DFT results

Task: estimate the HSE06 result for an In-on-Si substitution (site 3 of 4) in 8H-CSi in P6$_3$mc (12.5% In doping) (remark: doubtful: a missing or small moment may come from starting with too little spin, or none).
Answer: theoretical widest DOS gap near the Fermi level E$_F$ 0.450 eV, total magnetic moment per cell 0.000 μ_B and max. atomic spin moment m$_s$ 0.000 μ_B
As measured, undoped CSi (8H, P63mc) has a band gap of 2.86 eV (indirect, exciton gap).

Task: estimate the MEAM (force field) result for CoFe in P-6m2.
Answer: average volume per atom 11.4 Å³/atom
When CoFe (Pm-3m) is measured, the volume is 11.66 Å³/atom (diffraction).

Q: What does HSE06 give for a (100)-oriented surface of tetragonal CaNiRuSi$_2$ in I-4m2 (7.9 Å thick film) (remark: doubtful: it includes the strain energy of another functional's geometry)?
A: The specific surface energy is 1.79 J/m^2.

Task: estimate the PBEsol result for a Nb-on-Hf substitution in tetragonal Cu$_2$Hf in I4/mmm (on 1 of 9 sublattice sites).
Answer: density of states within about 0.4 eV of the Fermi energy 0.466 states/eV per atom

Q: What does DSH give for neutral antisite Na on the Ba sublattice in rhombohedral Ba$_3$NaO$_6$Sb in R-3c (supercell of 44 atoms)?
A: The theoretical widest DOS gap near the Fermi level E$_F$ is 4.654 eV, the theoretical energy gap between occupied and unoccupied states is 0.963 eV, the total magnetic moment per cell is 1 μ_B and the max. atomic spin moment m$_s$ is 0.302 μ_B.

Task: estimate the PBEsol result for a (110) film of Cs2LiFeCl6 (about 14 Å thick, with F for the outermost Cl).
Answer: VBM depth below vacuum 5.99 eV

Q: What does HSE06 give for orthorhombic MgPdY in Pnma?
A: The density of states within about 0.4 eV of the Fermi energy is 0.502 states/eV per atom.

Task: estimate the vdW-DF2 result for a neutral Sc-site vacancy in tetragonal Hf$_2$Pt$_2$Sc in P4/mbm (supercell of 30 atoms).
Answer: density of states within about 0.4 eV of the Fermi energy 0.892 states/eV per atom

Task: estimate the MS-B86bl result for monoclinic S$_4$Sb$_6$Te$_5$ in C2/m.
Answer: reciprocal of the direction-averaged inverse hole effective mass 0.590 m0

Task: estimate the HSE06 result for a Zn-on-Ni substitution in rhombohedral Ca$_4$Ni in R-3m (on 1 of 7 sublattice sites).
Answer: substitution energy E$_{sub}$ 0.15 eV

Task: estimate the PET-OMat-S (machine-learned potential) result for monoclinic BeCl$_3$Tl in C2/m.
Answer: lowest zone-centre optic mode frequency (negative when imaginary) 22.63 cm⁻¹

Q: What does HSE06 give for a Sb-on-Se substitution (site 6 of 6) in trigonal HfPtSe$_6$Zr in P3m1 (on 1 of 24 sublattice sites)?
A: The theoretical energy gap between occupied and unoccupied states is 0.000 eV.

Task: estimate the PBEsol result for KCaClBr2 in Cmcm.
Answer: average volume per atom 29.7 Å³/atom

Q: What does r²SCAN give for the (11-20) surface of SrAuAs in P-6m2 (4.4 Å film)?
A: The mean nearest-neighbour (NN) spacing is 2.682 angstrom, the slab thickness between the outermost nuclei is 2.409 angstrom and the minimum distance between any two atoms is 2.502 angstrom.

Task: estimate the r²SCAN result for a (010)-oriented surface of monoclinic CuHg$_2$InSe$_4$ in Cm (4.2 Å thick film).
Answer: mean nearest-neighbour (NN) spacing 2.449 angstrom, slab thickness between the outermost nuclei 2.832 angstrom and minimum distance between any two atoms 2.327 angstrom

Q: What does LDA give for a (001)-oriented surface of orthorhombic IrPTe in Pbca (18.3 Å thick film)?
A: The VBM depth below vacuum is 5.04 eV.

Q: What does r2SCAN+D3(BJ) give for Ga2SeS in P2/m?
A: The conduction-band effective mass is 0.23 m0.

Q: What does optB88-vdW give for trigonal CrSe$_4$Te$_2$W$_2$ in P3m1 (remark: not the ground state; doubtful)?
A: The theoretical widest DOS gap near the Fermi level E$_F$ is 0.660 eV.

Q: What does PBEsol give for neutral H in an interstitial position in monoclinic CsNbO$_8$P$_2$ in C2/m (supercell of 36 atoms)?
A: The max. atomic spin moment m$_s$ is 0.194 μ_B.

Q: What does LDA give for a Se-on-Br substitution in trigonal Br$_2$I$_4$Sn$_3$ in P-3m1 (25% Se doping)?
A: The theoretical widest DOS gap near the Fermi level E$_F$ is 0.918 eV and the theoretical energy gap between occupied and unoccupied states is 0.000 eV.

Q: What does PET-MAD-S 1.6 (machine-learned potential) give for a neutral Cu vacancy (site 1 of 2) in TaRhCu2 in I-4m2 (36-atom cell, from the pure elements)?
A: The E$_f$ is 1.08 eV.

Q: What does HISS give for a (10-10)-oriented surface of hexagonal Pt$_2$SnY in P6$_3$/mmc (7.8 Å thick film)?
A: The work function φ is 3.81 eV.

Task: estimate the PBEsol result for neutral antisite Ga on the P sublattice (site 2 of 7) in orthorhombic Al$_4$Ga$_2$InP$_7$ in Imm2 (supercell of 28 atoms) (remark: doubtful: the moment doesn't fit the electron count, so bands are partly filled on this k-mesh).
Answer: total magnetic moment per cell 0.999 μ_B and max. atomic spin moment m$_s$ 0.171 μ_B

Q: What does LDA give for a neutral Si-site vacancy (site 3 of 9) in monoclinic ordered Ge$_{0.4375}$Si$_{0.5625}$ in Cm (48-atom host supercell, Si-rich regime) (remark: doubtful: it includes the strain energy of another functional's geometry)?
A: The E$_f$ is 3.14 eV.